formula	space group	theory	average volume per atom [Å3/atom]	lab value
WTi2ReS8	P3m1	PBE+D3(BJ)	17.7	-
Nb2O5	Pmmn	r2SCAN+rVV10	13.9	Nb2O5 (C2/c): volume = 11.91 Å³/atom (diffraction)